Mo$_{3}$Ni [Pm$\bar{3}$n, cubic]
functional: HSE06
atomic volume: 14.1 Å³/atom

alpha-PbO [P4/nmm]
functional: rVV10
atomic volume: 20.8 Å³/atom
measured: volume = 19.68 Å³/atom (77 K, diffraction)

Ca3NSb [Pm-3m], at 4.5 GPa
functional: AM05
atomic volume: 20.9 Å³/atom
measured: Ca3NSb (Pm-3m) at ambient pressure: volume = 22.87 Å³/atom (diffraction)

Cs2Sn2Cl5I [Amm2]
functional: PBEsol
atomic volume: 35.8 Å³/atom

Ti$_{2}$Rh$_{4}$SiGe [Cmmm, orthorhombic], biaxial ε$_{∥}$ = +1.5%, (001) plane
functional: HISS
atomic volume: 13.8 Å³/atom

BiAsO$_{4}$ [I4$_{1}$/a, tetragonal], biaxial ε$_{∥}$ = -0.5%, (110) plane
functional: PET-OMat-S (machine-learned potential)
atomic volume: 13.0 Å³/atom
measured: unstrained BiAsO4 (I41/a): volume = 12.58 Å³/atom (diffraction)

ordered Sn$_{0.25}$Ge$_{0.75}$ [Imm2, orthorhombic]
functional: HSE06
atomic volume: 25.8 Å³/atom

Lu$_{2}$Al$_{2}$GaN$_{5}$ [R$\bar{3}$m, rhombohedral], uniaxial [1$\bar{1}$00] strain of -3.6%
functional: PET-OMAD-S (machine-learned potential)
atomic volume: 10.1 Å³/atom

Cs2Mg2Si2O7 [P-31m]
functional: HSE06
atomic volume: 12.9 Å³/atom

3R-MoS$_{2}$ [R3m, rhombohedral], uniaxial [1$\bar{1}$00] strain of -2%
functional: GFN1-xTB (tight binding)
remark: doubtful: it relaxed to a cell whose proportions differ from the given one's by over 8%
atomic volume: 17.6 Å³/atom
measured: unstrained MoS2 (R3m): volume = 17.68 Å³/atom (diffraction)

CsCl-type RhMn
functional: HSE06
atomic volume: 14.7 Å³/atom
measured: volume = 14.20 Å³/atom (diffraction)

Ni$_{5}$AuSn$_{6}$ [R$\bar{3}$, rhombohedral]
functional: r²SCAN+rVV10+SOC
atomic volume: 17.6 Å³/atom